Simulation summary

compound & symmetry & case & functional & remark & result & observed \\
\hline
Pb$_2$Ge$_2$Se$_3$Te$_3$ & Cm, monoclinic & +3% uniaxial strain along [010] & PET-OMat-S (machine-learned potential) & - & cell volume per atom 29 A^3/atom & - \\
S & P3$_1$21, trigonal & - & PET-MAD-S 1.6 (machine-learned potential) & - & G$_H$ 4.89 GPa; polycrystalline Young's modulus (Hill) 12.69 GPa; second-order elastic constant C$_{11}$ 7.24 GPa; second-order elastic constant C$_{12}$ 3.45 GPa; second-order elastic constant C$_{13}$ 5.75 GPa; second-order elastic constant C$_{33}$ 95.11 GPa & S (Fddd): Young's modulus = 19.5 GPa; S (orthorhombic, Fddd): shear modulus = 5.3 GPa (single crystal, 298 K, isotropic average) \\
Zn3GaAlO6 & R3m & +3% uniaxial strain along [0001] & r2SCAN & - & computed band gap 1.7 eV & - \\
Mo2AuGa & P4/mmm & - & PBEsol & - & density 12.36 g cm⁻³; mean nearest-neighbor separation 2.731 Å; lattice constant a 2.731 Å; lattice constant c 8.260 Å; average of the 13 shortest interatomic distances from the Mo site 2.878 Å & - \\
TiTa$_7$Al$_2$C$_6$ & P3m1, trigonal & -0.5% biaxial strain in the (0001) plane & PBEsol & - & cell volume per atom 12 A^3/atom & - \\
Bi$_2$O$_3$ & P4$_2$/mcm, tetragonal & - & revTPSS & doubtful: it includes the strain energy of another functional's geometry & ΔE$_f$ -1.1 eV per atom & Bi2O3 (monoclinic, P21/c): formation enthalpy = -574 kJ/mol (298 K) \\
Ti2Nb3N5 & R-3m & - & AM05 & - & average DOS within approximately ±0.2 eV of the Fermi level 0.447 states/eV per atom & - \\
CSi3 & P3m1 & +2.4% uniaxial strain along [0001] & PBEsol & - & cell volume per atom 14 A^3/atom & - \\
Cu$_3$CSe & Pmmm, orthorhombic & +1.5% uniaxial strain along [100] & PBE & - & longest Cu bond length in the first coordination shell 2.001 Å; avg. transverse strain ε$_T$ -0.406 % & - \\
NaCl-type GaP & - & - & PET-MAD-S 1.6 (machine-learned potential) & - & ΔE$_f$ 0.0 eV per atom & GaP (F-43m): formation enthalpy = -101 kJ/mol \\
ordered Mg$_{0.5}$Zn$_{0.5}$O & P$\bar{3}$m1, trigonal & - & PBEsol & - & cell volume per atom 10 A^3/atom & - \\
In$_3$GaSb$_2$P$_2$ & Cmm2, orthorhombic & at 3 GPa & PET-OMAD-S (machine-learned potential) & - & cell volume per atom 27 A^3/atom & - \\
Hf$_2$Mo$_3$SiCN$_3$ & Imm2, orthorhombic & - & PBE & - & cell volume per atom 13 A^3/atom & - \\
GaAlInP3 & P3m1 & P3m1 order with 50% unlike pairs & r2SCAN & - & E − E(P3m1 order, 33% unlike pairs) -8.692 meV/atom & - \\
monoclinic Mo₃ReS₄Te₄ & Pm & +1.6% biaxial strain in the (001) plane & rev-vdW-DF2 & - & cell volume per atom 22 A^3/atom & - \\
ordered Zr$_{0.25}$Ti$_{0.75}$N & Imma, orthorhombic & - & PET-OMAD-S (machine-learned potential) & - & ΔE$_f$ -1.9 eV per atom & - \\
MoIr & Pm$\bar{3}$m, cubic & - & PBE & - & ΔE$_f$ 0.3 eV per atom & - \\
ZrTaC$_2$ & Pmm2, orthorhombic & -1.5% biaxial strain in the (001) plane & PBEsol & - & average DOS within approximately ±0.4 eV of the Fermi level 0.272 states/eV per atom; average in-plane stress (tensile positive) -9.759 GPa & - \\
Pt & Im-3m & - & GFN1-xTB (tight binding) & - & E − E$_{hcp}$ 44.88 meV/atom & - \\
Pb$_2$Si$_4$CGe$_5$ & P3m1, trigonal & - & PBEsol & doubtful: it includes the strain energy of another functional's geometry & ΔE$_f$ 0.4 eV per atom & - \\
CaTi$_2$GeO$_6$ & Fm$\bar{3}$m, cubic & at 3 GPa & CHGNet 0.3.0 (machine-learned potential) & - & wavenumber of the lowest-lying optical phonon at the Brillouin zone centre (negative if imaginary) -328.1 cm^-1 & - \\
LiBiZr$_2$Se$_6$ & Pmm2, orthorhombic & - & PBEsol & doubtful & electron band mass 0.58 m_e & - \\
LiBiTiSnO$_6$ & R3, rhombohedral & - & HSEsol & - & computed direct band gap 3.551 eV & - \\
MgTiO$_3$ & C2/m, monoclinic & - & PBEsol & - & cell volume per atom 10 A^3/atom & MgTiO3 (R-3): volume = 10.26 Å³/atom (diffraction) \\
InAl2P3 & Cmc21 & - & PET-OMat-S (machine-learned potential) & - & Debye temperature from elastic wave velocities 418.8 K & - \\
vacancy-ordered double perovskite PdCs₂I₆ & - & +2% uniaxial strain along [110] & r2SCAN+D3(BJ) & without LO-TO splitting & highest optical phonon frequency at Γ 198 cm^-1 & - \\
BiSc$_2$AlO$_6$ & R3, rhombohedral & on the lattice of BiFe2AlO6 & AM05 & - & computed band gap 2.4 eV & - \\
HfSiC$_2$ & Cm, monoclinic & +6.75% shear strain between [010] and [100] & PBEsol & doubtful: the k-points may have missed a band edge, or a crossing of bands & electron band mass 0.56 m_e & - \\
FeO & Fm-3m & +0.8% biaxial strain in the (111) plane & LDA & - & average DOS within approximately ±0.2 eV of the Fermi level 0.580 states/eV per atom; avg. Fermi velocity v$_F$ 3.308 10⁵ m/s; DOS spin polarization near E$_F$ -98.11 %; largest atomic spin magnetic moment 3.678 μ_B; E(ε) − E(0) 0.703 meV/atom; average in-plane stress (tensile positive) 1.470 GPa & FeO (Fm-3m): ordered moment = 4.03 μB (for Fe, for the composition Fe₀.₉₉O, at 8 K, by neutron diffraction, on a powder) \\
CdBa$_2$Ca$_2$Pd$_3$O$_8$ & P4/mmm, tetragonal & - & MACE-MPA-0 (machine-learned potential) & without LO-TO splitting & highest optical phonon frequency at Γ 658 cm^-1 & - \\
ordered Si$_{0.5}$Sn$_{0.5}$ & R3m, rhombohedral & - & PET-OMAD-S (machine-learned potential) & - & ΔE$_f$ 0.1 eV per atom & - \\
LiCaAlF6 & P312 & - & PBE0@PBE & - & computed band gap 10.6 eV & LiCaAlF6 (P-31c): optical gap = 11.07 eV (VUV absorption edge at 112 nm) \\